LDA run on Ir5CuAl4 (P4/mmm) (remark: doubtful: it includes the strain energy of another functional's geometry) finished: ΔH_f = -0.73 eV per atom
vdW-DF3-opt1 run on SrSi2 (Pnma) (remark: doubtful: it includes the strain energy of another functional's geometry) finished: ΔH_f = -0.37 eV per atom [observed: SrSi2 (I41/amd): formation enthalpy = -120.9 kJ/mol (298 K, Knudsen effusion mass spectrometry and weight loss)]